First-principles data

With an estimate of Ce³⁺'s light (r2SCAN+U ΔSCF and a learned potential's force constants), we obtain for LaAl(BO3)2 (R-3) a Ce(III) luminescence Stokes shift (est.) of 0.18 eV and an estimated bandwidth of each component of the Ce³⁺ emission doublet at 300 K of 178 meV.

Calculations on the (112) surface of YHf2Au7 (P4/mmm) with r2SCAN meta-GGA yield an electron work function of 4.0 eV.

Calculations on BaYPt4 (F-43m) with r2SCAN meta-GGA yield a net spin moment of 0.0 μB per atom.

With r2SCAN+rVV10, we obtain for SiAsSe (Pnna) a shear modulus μ of 19 GPa and an elastic modulus of 48 GPa.

Calculations on chalcopyrite InGaSb2 with r2SCAN+rVV10 yield an incompressibility of 51 GPa.

Calculations on Zr2NbTe2 (I4/mmm) (ISPIN = 1) with r2SCAN+rVV10 yield an average volume per atom of 25 Å^3/atom.

Calculations on a Li2ThI6(10-10) slab (P-31m) (slab: large) with the study of adsorption in HSE06+D4 (starting from r2SCAN+rVV10's structures) yield a HSE06-D4 adsorption energy of CO of -0.43 eV.

With r2SCANh, we obtain for Cu16MnB15S32 (P-4) (remark: the magnetic order is undecided) a net spin moment of 0.1 μB per atom.

Calculations on Bi4Cu8O4S7 (P2/m) with r2SCAN+rVV10 yield an average volume per atom of 16 Å^3/atom.

With r2SCAN meta-GGA, we obtain for Ti4MoB2HTe (I4/mcm) (face: (0 0 1)) an average surface energy γ_avg of the Wulff particle of 1.76 J/m^2, a relative area of the most exposed facet family in the Wulff construction of 41 %, an equilibrium morphology flatness of 1.83, a Wulff shape elongation of 1, an ECS sphericity of 0.88 and a formation energy of a 5 nm nanoparticle of -0.526 eV atom⁻¹.

With r2SCAN+rVV10, we obtain for a Rb2PtGe2(10-1) slab (P-1) a γ_surf of 0.4 J/m^2.

Calculations on Hf15OsO32 (P1) with r2SCAN meta-GGA yield an incompressibility of 219 GPa.

Calculations on Sr26SiO27 (R3m) with r2SCAN meta-GGA yield a ΔEf of -2.9 eV atom⁻¹.

With r2SCAN meta-GGA, we obtain for La3Bi5O12 (I-43m) a clamped-ion permittivity ε∞ computed with the r2SCAN functional of 4.70.

With r2SCAN meta-GGA, we obtain for a neutral copper-site vacancy in Cu21W11Se4S40 (P1) (μ_Cu at the Cu-rich limit) a defect formation energy of 1.5 eV.

Calculations on Cs2BaCaH6 (Fm-3m) with an estimate of Ce³⁺'s light (PBEsol ΔSCF and a learned potential's force constants, scaled to measurement) yield a predicted energy of the 5d–4f luminescence of Ce³⁺ of 1.55 eV.